1. Ruddlesden-Popper strontium orthotitanate, +0.75% shear strain between [001] and [110]: PET-OMat-S (machine-learned potential) mean lattice thermal conductivity at 300 K 4.437 W/(m K), lattice thermal conductivity across the c axis at 300 K 5.120 W/(m K), lattice thermal conductivity along the c axis at 300 K 3.072 W/(m K), mean lattice thermal conductivity at 300 K with a single isotope of each element 4.447 W/(m K); vs experiment: Sr2TiO4 (I4/mmm): thermal conductivity 2.9 W/(m K) (film, 200 nm, along c, 295 K, time-domain thermoreflectance)
2. Ni₃Pd (I4/mmm), on the lattice of Pt3Pd: r²SCAN magnetic moment 0.76 μB per atom; vs experiment: unstrained Ni0.75Pd0.25 (alloy, Fm-3m): saturation moment per atom 0.59 μB
3. MoCu (Pmmn): GGA-PBEsol volume 13.6 Å³ per atom
4. TaRh2Al (Fm-3m): GGA-PBEsol formation energy -0.68 eV per atom
5. GaAlSb₂ (P2₁/m): r²SCAN computed smallest direct gap 0.490 eV
6. In4S3 (R-3m): HSE formation energy -0.39 eV per atom
7. GaAlP₂ (P2/m): LDA (remark: doubtful: it includes the strain energy of another functional's geometry) formation energy -0.30 eV per atom
8. RuPt3Ni2 (P3m1), on the lattice of RuCo3Ni2: vdW-DF-cx computed band gap 0.00 eV
9. Hg2CuSbS4 (I-42m): r²SCAN electron effective mass 0.46 electron masses
10. Mo₃Rh (Pm3̄n): GGA-PBEsol (remark: without LO-TO splitting) highest zone-center phonon 280 cm⁻¹
11. TlPd5As (P4/mmm), on the lattice of CdPd5As: OFR2 density of states within about 0.2 eV of the Fermi level 0.149 states/eV per atom
12. La4Sc (R-3m), at 1.5 GPa: GGA-PBEsol volume 30.2 Å³ per atom